First-principles data

ordered Mg0.5Cd0.5Cl2, 2D sheet by r2SCAN -> lowest zone-centre optic mode frequency (negative when imaginary) 73.50 cm⁻¹
Rb2TaNbO6 [Pmm2] by PBE (remark: doubtful) -> harmonic average of the effective mass of holes over crystal directions 1.642 m₀
Zn2PbGeO6 [R3] by mBJ -> m_e* 0.30 m₀
Cu6SnSi [Pmm2], +1.2% uniaxial strain along [010] by PBEsol -> lattice constant a 4.122 Å, cell parameter along the b axis 5.538 Å, unit cell dimension c 4.484 Å, crystal density 8.567 g/cm³, mean nearest-neighbour (NN) spacing 2.534 Å, smallest first-neighbour distance of copper 2.498 Å
Co3NiTe4 [P2/m] by LDA (remark: doubtful: it includes the strain energy of another functional's geometry) -> formation energy per atom -0.15 eV per atom
AlNb [P4/mmm] by PET-OMat-S (machine-learned potential) -> elastic stiffness coefficient c11 300.9 GPa, elastic stiffness coefficient c12 42.61 GPa, elastic stiffness coefficient c13 106.1 GPa, elastic stiffness coefficient c33 192.2 GPa, elastic stiffness coefficient c44 88.80 GPa
wurtzite gallium(III) phosphide, biaxial ε_∥ = -1.5%, (0001) plane by GW (G0W0@PBEsol) -> theoretical electronic band gap 1.99 eV [measured: GaP (P63mc): band gap = 2.19 eV (nanostructure, film, 10 K, photoluminescence excitation)]
AlBSb2 [R3m] by r2SCAN -> lattice constant a 4.032 Å, unit cell dimension c 20.31 Å, crystal density 4.902 g/cm³, mean nearest-neighbour (NN) spacing 2.398 Å, smallest first-neighbour distance of boron 2.295 Å, first-shell B bond distance (max.) 2.434 Å